First-principles data

PBEsol predicts that TiTaWMo (No. 47) has a Poisson's ratio (Hill) of 0.387, a longitudinal sound velocity vl (polycrystalline) of 4.732 km/s, a shear sound speed (polycrystalline) of 2.033 km/s and a Debye characteristic temperature from elastic data of 271.6 K. PBEsol predicts that Sc₄As₃Se (No. 221) has a Poisson's ratio (Hill) of 0.238, a longitudinal sound velocity vl (polycrystalline) of 5.851 km/s, a shear sound speed (polycrystalline) of 3.432 km/s and a Debye characteristic temperature from elastic data of 418.9 K. PBEsol predicts that AgCu (No. 51) has a Poisson's ratio (Hill) of 0.412, a longitudinal sound velocity vl (polycrystalline) of 4.119 km/s, a shear sound speed (polycrystalline) of 1.590 km/s and a Debye characteristic temperature from elastic data of 222.4 K. PBEsol gives VCu₃ (No. 225) a Poisson's ratio (Hill) of 0.352. PET-OMAD-S (machine-learned potential) predicts that atokite (Pd₃Sn) has a Poisson's ratio (Hill) of 0.333, a longitudinal sound velocity vl (polycrystalline) of 4.678 km/s, a shear sound speed (polycrystalline) of 2.340 km/s and a Debye characteristic temperature from elastic data of 312.3 K. HSE06 gives NbCoCu₄ (No. 216) a Poisson's ratio (Hill) of 0.366, a longitudinal sound velocity vl (polycrystalline) of 5.242 km/s, a shear sound speed (polycrystalline) of 2.412 km/s and a Debye characteristic temperature from elastic data of 349.5 K. PET-OMAD-S (machine-learned potential) predicts that antifluorite Mg₂Sn has a Poisson's ratio (Hill) of 0.292, a longitudinal sound velocity vl (polycrystalline) of 4.533 km/s, a shear sound speed (polycrystalline) of 2.455 km/s and a Debye characteristic temperature from elastic data of 277.1 K. In the lab, Mg2Sn (Fm-3m) shows a Debye temperature of 240 K. PBEsol gives TaV₂N (No. 12) a Poisson's ratio (Hill) of 0.299, a longitudinal sound velocity vl (polycrystalline) of 6.333 km/s, a shear sound speed (polycrystalline) of 3.389 km/s and a Debye characteristic temperature from elastic data of 490.6 K. HSE06 gives V₃PtN (No. 221) a Poisson's ratio (Hill) of 0.334, a longitudinal sound velocity vl (polycrystalline) of 6.465 km/s, a shear sound speed (polycrystalline) of 3.226 km/s and a Debye characteristic temperature from elastic data of 474.5 K. PBEsol gives BaCaIr₂N₂ (No. 115) a Poisson's ratio (Hill) of 0.302, a longitudinal sound velocity vl (polycrystalline) of 4.637 km/s, a shear sound speed (polycrystalline) of 2.468 km/s and a Debye characteristic temperature from elastic data of 312.7 K. PBEsol predicts that Ti₆AuPd (No. 200) has a Poisson's ratio (Hill) of 0.321, a longitudinal sound velocity vl (polycrystalline) of 5.487 km/s, a shear sound speed (polycrystalline) of 2.819 km/s and a Debye characteristic temperature from elastic data of 374.5 K. LDA gives Mg3HgS4 (P-43m) a Poisson's ratio (Hill) of 0.369, a longitudinal sound velocity vl (polycrystalline) of 4.828 km/s, a shear sound speed (polycrystalline) of 2.197 km/s and a Debye characteristic temperature from elastic data of 261.2 K. LDA predicts that Mo has a Poisson's ratio (Hill) of 0.309, a longitudinal sound velocity vl (polycrystalline) of 6.616 km/s, a shear sound speed (polycrystalline) of 3.478 km/s and a Debye characteristic temperature from elastic data of 469.0 K. When it is measured, the Poisson's ratio is 0.293 (bcc), the longitudinal speed of sound is 6.25 km/s (polycrystal, 295 K), the transverse speed of sound is 3350 m/s (bcc) and the Debye temperature is 380 K (bcc, 298 K). r2SCAN gives Ti₃Sn (No. 223) a Poisson's ratio (Hill) of 0.364, a longitudinal sound velocity vl (polycrystalline) of 5.293 km/s, a shear sound speed (polycrystalline) of 2.446 km/s and a Debye characteristic temperature from elastic data of 313.5 K. HSE06 gives perovskite LiNiH₃ a Poisson's ratio (Hill) of 0.231, a longitudinal sound velocity vl (polycrystalline) of 7.313 km/s, a shear sound speed (polycrystalline) of 4.325 km/s and a Debye characteristic temperature from elastic data of 759.4 K. PBEsol gives TiTaW₂ (No. 47) a Poisson's ratio (Hill) of 0.367, a longitudinal sound velocity vl (polycrystalline) of 4.601 km/s, a shear sound speed (polycrystalline) of 2.112 km/s and a Debye characteristic temperature from elastic data of 280.8 K. PBEsol predicts that KTlGeCl₆ (No. 216) has a Poisson's ratio (Hill) of 0.280, a longitudinal sound velocity vl (polycrystalline) of 2.808 km/s, a shear sound speed (polycrystalline) of 1.553 km/s and a Debye characteristic temperature from elastic data of 176.1 K. PBEsol gives Co₃NiCu₈ (No. 164) a Poisson's ratio (Hill) of 0.321, a longitudinal sound velocity vl (polycrystalline) of 5.569 km/s, a shear sound speed (polycrystalline) of 2.857 km/s and a Debye characteristic temperature from elastic data of 428.7 K. r2SCAN predicts that Ag₂FeVS₄ (No. 38) (remark: not the ground state) has a Poisson's ratio (Hill) of 0.403, a longitudinal sound velocity vl (polycrystalline) of 4.380 km/s, a shear sound speed (polycrystalline) of 1.770 km/s and a Debye characteristic temperature from elastic data of 215.4 K. PET-MAD-S 1.6 (machine-learned potential) predicts that MgK₂ZnH₆ (No. 225) has a Poisson's ratio (Hill) of 0.195, a longitudinal sound velocity vl (polycrystalline) of 6.088 km/s, a shear sound speed (polycrystalline) of 3.749 km/s and a Debye characteristic temperature from elastic data of 539.4 K. PBEsol gives Nb₂CrRu (No. 225) a Poisson's ratio (Hill) of 0.330, a longitudinal sound velocity vl (polycrystalline) of 6.271 km/s, a shear sound speed (polycrystalline) of 3.157 km/s and a Debye characteristic temperature from elastic data of 428.3 K. PBEsol gives VSi (No. 198) a Poisson's ratio (Hill) of 0.295, a longitudinal sound velocity vl (polycrystalline) of 7.859 km/s, a shear sound speed (polycrystalline) of 4.234 km/s and a Debye characteristic temperature from elastic data of 599.5 K. PBEsol predicts that MgScInZn (No. 47) has a Poisson's ratio (Hill) of 0.286, a longitudinal sound velocity vl (polycrystalline) of 4.575 km/s, a shear sound speed (polycrystalline) of 2.506 km/s and a Debye characteristic temperature from elastic data of 309.0 K. PBEsol predicts that Ra₂TlTaO₆ (No. 225) has a Poisson's ratio (Hill) of 0.300, a longitudinal sound velocity vl (polycrystalline) of 4.684 km/s, a shear sound speed (polycrystalline) of 2.503 km/s and a Debye characteristic temperature from elastic data of 335.9 K.